Hf2ZnN3 (R3m) was studied in r2SCAN, where its formation energy equals -1.37 eV per atom.
Within r2SCAN+rVV10, GeNb3Te3 (P63/m) is found to have a formation energy of -0.51 eV per atom.
Within PBEsol, ZnRhZrSc (F-43m) is found to have a formation energy of -0.56 eV per atom.
Within PBEsol, SnCuNd3S7 (P63) is found to have a formation energy of -1.49 eV per atom.
Au2NaK3As2 (P21/m) was studied in HSE06, where its computed smallest direct gap equals 1.50 eV.
Within r2SCAN+rVV10, AcBO3 (R3m) is found to have a crystallographic density D_x of 7.32 g cm⁻³, a signed distance to the hull of all other phases (positive above) of 62 meV/atom and a cohesive energy (E_coh) of 7.09 eV per atom.
Within r2SCAN+rVV10, from the optical spectrum, NiAs-type vanadium phosphide (P63/mmc) is found to have a Drude plasma frequency of 2.59 eV.
Within the Bethe-Salpeter equation (on r2SCAN's bands), Cs3H(SH)2 (P4/n) is found to have a S_1 exciton binding energy (BSE) of 0.423 eV, an energy offset ΔE of the lowest optically bright exciton from the lowest singlet state of 372 meV and an offset above S_1 of the lowest singlet exciton that is not optically dark of 0.000 meV.
michenerite (PdBiTe) was studied in linear response in PBEsol, where its λ_e-ph equals 0.40.
Within HSE06, ordered GaSb0.2P0.8 (Imm2) is found to have a computed VBM–CBM gap of 1.33 eV.
RhIr3B (P3m1) (compare: mixture) was studied in PBEsol against the same mixture, where its PBEsol energy relative to the mixture of competing phases equals 67 meV/atom.
Within r2SCAN, SrTeO3 (strontium tellurite) (P1) (NSP calculation) is found to have a formation energy of -2.06 eV per atom.
Nb2Ti (P-3m1) was studied in r2SCAN (remark: the magnetic order is undecided), where its magnetic moment per atom equals 0.00 Bohr magnetons per atom.
Within r2SCAN+rVV10, NaBiNb2S4 (R-3m) is found to have a magnetic moment per atom of 0.00 Bohr magnetons per atom.
Within r2SCAN, HfU2 (P6/mmm) is found to have a V/N of 20.9 Å³/atom.
Within r2SCAN, Ag3AuS2 (I4132) is found to have a high-frequency dielectric constant of 10.50, a lowest optical phonon frequency at Γ of 32 cm⁻¹ and a maximum zone-center phonon frequency with LO-TO splitting of 308 cm⁻¹.
BiAu2Ca2 (Cmmm) was studied in PBE, where its crystallographic density D_x equals 8.73 g cm⁻³, its signed distance to the hull of all other phases (positive above) equals -12 meV/atom, its cohesive energy (E_coh) equals 3.27 eV per atom and its Fermi-level density of states equals 0.28 per eV per atom.
Zr3KC2O2 (R-3m) (wavelength: 633, thickness: 10) was studied in PBEsol, for the best-conducting or the mean polarisation, where its lowest plasmon energy for the electric field along the most conductive direction or averaged over directions equals 1.26 eV and its photon energy for an interband contribution of 1 to the imaginary permittivity (light polarized along the best-conducting direction or polarization-averaged) equals 1.32 eV.
CsCaI3 (cesium calcium iodide) (Cmcm) was studied in r2SCAN+rVV10, where its V/N equals 43.0 Å³/atom.
ThCs2Cl6 (P-3m1) was studied in r2SCAN+rVV10 (remark: with a line 81% as strong at 132 cm⁻¹), where its position of the strongest Raman peak between 120 and 400 cm⁻¹ equals 307 cm⁻¹.
Within r2SCAN, Th2O2NF (R-3m) is found to have a magnetic moment per atom of 0.00 Bohr magnetons per atom.
InHgMg (I4mm) (wavelength: 260, thickness: 10) was studied in r2SCAN, where its lowest of the three principal plasma energies equals 7.12 eV, its intermediate principal plasma energy normalized to the largest equals 1, its reflectance (260 nm) equals 81 %, its plasmonic quality factor −ε_1/ε_2 at 260 nm equals 3.23, its L* value equals 96 and its color coordinate a* equals 0.00.
In the lab, Ga4CaBaO8 (Imm2) shows a volume of 14.01 Å³/atom (293 K, diffraction). Ga4CaBaO8 (Imm2) was studied in r2SCAN, where its V/N equals 13.9 Å³/atom.
Within r2SCAN, Na3(SeO3)F (R3m) (remark: without LO-TO splitting) is found to have a highest Γ-point phonon frequency of 771 cm⁻¹.
BaTaO3 (Pm-3m) was studied in r2SCAN+rVV10, where its crystallographic density D_x equals 8.95 g cm⁻³, its signed distance to the hull of all other phases (positive above) equals 30 meV/atom, its cohesive energy (E_coh) equals 7.04 eV per atom and its Fermi-level density of states equals 0.23 per eV per atom.
Within r2SCAN, Mo3Ti2S10 (P3m1) is found to have a formation energy of -1.16 eV per atom.
Sn2Li7 (Cmmm) was studied in r2SCAN, where its width of the spectral range with hyperbolic behavior equals 0.38 eV, its CIELAB chroma C*_ab equals 4, its L* value equals 77, its color coordinate a* equals -2, its b* equals 4 and its lowest of the three principal plasma energies equals 1.24 eV.
Experimentally, Sr2TiO4 (I4/mmm) has a volume of 13.58 Å³/atom (diffraction). Within r2SCAN, Sr2TiO4 (strontium orthotitanate) (P4/mmm) is found to have a V/N of 13.7 Å³/atom.
Within r2SCAN+rVV10, SnCa3S4 (Pm-3m) is found to have a crystallographic density D_x of 3.29 g cm⁻³, a signed distance to the hull of all other phases (positive above) of 26 meV/atom and a cohesive energy (E_coh) of 4.77 eV per atom.
Within HSE06, CdNa2Te2 (Ibam) is found to have a computed smallest direct gap of 2.23 eV.
Within r2SCAN, CsLiHf2S5 (C2/m) is found to have a high-frequency dielectric constant of 5.47.
InMg2Li2 (I4/m) was studied in r2SCAN, where its solar absorptivity of a planar surface equals 26 %, its plasmonic quality factor −ε_1/ε_2 at 300 nm equals 2.07, its reflectance (300 nm) equals 75 %, its visible light transmittance of a film 10 nm thick equals 17 %, its difference in %R between polarizations (λ = 300 nm) equals 1 points and its intermediate principal plasma energy normalized to the largest equals 0.94.